Calculated properties

crystal & symmetry & system & measured & functional & remark & result \\
\hline
Sc2TiRu3Si3 & Cm, #8 & Ni replacing Si (next to 3 Ru, 4 Sc and 2 Ti), 1 in 9 & - & HSE & doubtful: the average over energy may be far from the value at the Fermi level itself, and can even change the other way & average DOS within approximately ±0.4 eV of the Fermi level 0.137 states/eV per atom \\
GaSnBi & - & slab cut parallel to the (110) plane, about 12 Å thick, with In for the outermost Ga & - & optPBE-vdW & - & work function 4.1 eV \\
Nb10Se3O & Amm2, #38 & - & - & r2SCAN+D3(BJ) & - & formation energy from the elements -0.6 eV/atom \\
GaAlPAs & P3m1, #156 & Si replacing P, 1 in 9 & - & HSE & doubtful & total magnetization of the cell 0.252 μ_B; largest atomic spin magnetic moment 0.021 μ_B \\
Chevrel-phase Mo3Te4 & - & - & band gap = 0 eV (hR15, a metal, no gap) & HSE & - & calculated largest spacing between adjacent energy levels near the Fermi level 0.962 eV \\
LaAu2Ag2 & I4/mmm, #139 & (101) slab, 11.5 Å film & - & r2SCAN+SOC & - & work function 4.2 eV \\
TiTaWMo & F-43m & Mn substituting for Mo, 1 in 8 & - & r2SCAN+rVV10 & - & average DOS within approximately ±0.4 eV of the Fermi level 1.110 states/eV per atom \\
Cd2Ge2P3As & C2, #5 & Si replacing As, 1 in 4 & - & r²SCAN & - & total magnetization of the cell 0.998 μ_B; largest atomic spin magnetic moment 0.178 μ_B \\
NiAl & I41/amd, #141 & Zn replacing Al, 1 in 18 & - & r²SCAN & - & unit-cell parameter a 3.463 angstrom; cell length c 7.912 angstrom; average distance from the impurity site to the 12 nearest atoms 2.573 angstrom; relative change in volume per atom -0.110 % \\
Cd2SeS & Cmmm, #65 & - & - & GGA-PBEsol & doubtful & ν (Hill average) 0.423 \\
Hf4ZrTiN6 & P-1 & Cl substituting for N (next to 6 Hf), 1 in 12 & - & GGA-PBEsol & - & average DOS within approximately ±0.4 eV of the Fermi level 0.346 states/eV per atom \\
Cr5NiS8 & P-1, #2 & (100) slab, 10.1 Å film & - & GGA-PBEsol & not the ground state & work function 5.1 eV \\
SnGe3Si6 & R3m, #160 & P replacing Si (site 6 of 6), 1 in 42 & - & r²SCAN & doubtful & substitution energy 0.5 eV \\
SrBiO3 & C2/c, #15 & As replacing Bi (site 2 of 2), 1 in 8 & - & HSE & doubtful: it includes the strain energy of another functional's geometry & substitution energy -1.2 eV \\
NbS & P-6m2, #187 & Fe replacing Nb, 25% Fe & - & LDA+SOC & - & average DOS within approximately ±0.4 eV of the Fermi level 0.653 states/eV per atom; total magnetization of the cell 0.000 μ_B; largest atomic spin magnetic moment 0.000 μ_B \\
In4Sn3O12 & P1, #1 & Ga replacing In (site 3 of 4), 1 in 8 & - & GGA-PBEsol & doubtful: the cell isn't fully relaxed & substitution energy -0.3 eV \\
YSc2InN4 & C2/m, #12 & Zr replacing Sc (site 2 of 3), 1 in 12 & - & HSE & - & calculated largest spacing between adjacent energy levels near the Fermi level 1.782 eV; calculated energy separation between the highest filled and lowest empty states 0.000 eV \\
TiCo & Pm-3m, #221 & Fe replacing Co, 1 in 16 & - & r²SCAN & - & average DOS within approximately ±0.4 eV of the Fermi level 0.601 states/eV per atom; spin polarisation in the vicinity of the Fermi level 61.99 %; total magnetization of the cell 13.16 μ_B; largest atomic spin magnetic moment 1.442 μ_B \\
γ-InSe & - & - & band gap = 1.22 eV (modulated reflectance at room temperature) & DD-r2SCANH & - & calculated largest spacing between adjacent energy levels near the Fermi level 1.385 eV; calculated energy separation between the highest filled and lowest empty states 1.385 eV \\
YPt5Pd2 & Pbam, #55 & Cu replacing Pd, 1 in 8 & - & GGA-PBEsol & - & average DOS within approximately ±0.4 eV of the Fermi level 0.983 states/eV per atom \\
NiAs-type AlAs & P63/mmc & Cr substituting for Al, 1 in 18 & - & GGA-PBEsol & - & average DOS within approximately ±0.4 eV of the Fermi level 0.224 states/eV per atom; spin polarisation in the vicinity of the Fermi level 10.51 %; total magnetization of the cell 2.764 μ_B; largest atomic spin magnetic moment 2.766 μ_B \\
Cd2Zn5S7 & R3m, #160 & neutral H interstitial, 42-atom cell & - & r²SCAN & doubtful: the moment doesn't fit the electron count, so bands are partly filled on this k-mesh & total magnetization of the cell 0.875 μ_B; largest atomic spin magnetic moment 0.161 μ_B \\
Hf5Ru6Sn & Immm & - & - & r²SCAN & - & atomic volume 17 Å3/atom \\
CaCuBi & F-43m, #216 & (110) slab, 11.6 Å film & - & GGA-PBEsol & - & surface energy σ 0.8 J/m2 \\
CuInTe2 & I-42d & Hf substituting for In, 1 in 8 & - & DFT-LDA & doubtful: the moment doesn't fit the electron count, so bands are partly filled on this k-mesh & total magnetization of the cell 0.788 μ_B; largest atomic spin magnetic moment 0.385 μ_B \\
ZrS2 & Fd-3m, #227 & (001) slab, 12.9 Å film & - & r²SCAN & - & surface energy σ 0.6 J/m2 \\
ScIn5CN5 & P1 & close pair & - & GGA-PBEsol & - & pair interaction energy E_int (negative values indicate attraction) -0.682 eV \\
Mg5Ga4Al4 & I4/m & (110) surface, 7.7 Å film & - & r²SCAN & - & surface energy σ 0.9 J/m2 \\
TaMn & Pm-3m, #221 & (110) slab, 8.6 Å film & - & optB88-vdW & - & magnetization M 0.3 Bohr magnetons per atom \\
V2O5 & P21/c, #14 & two-dimensional crystal, 1 layer & - & N12 & doubtful: it includes the strain energy of another functional's geometry & formation energy from the elements -2.2 eV/atom \\
ThSiSe & I4/mmm & Sb substituting for Si, 1 in 10 & - & HSE & doubtful & substitution energy -0.5 eV \\
orthorhombic CuGeO3 & - & Nb replacing Ge, 1 in 6 & - & r2SCAN+rVV10 & not the ground state & largest atomic spin magnetic moment 0.646 μ_B \\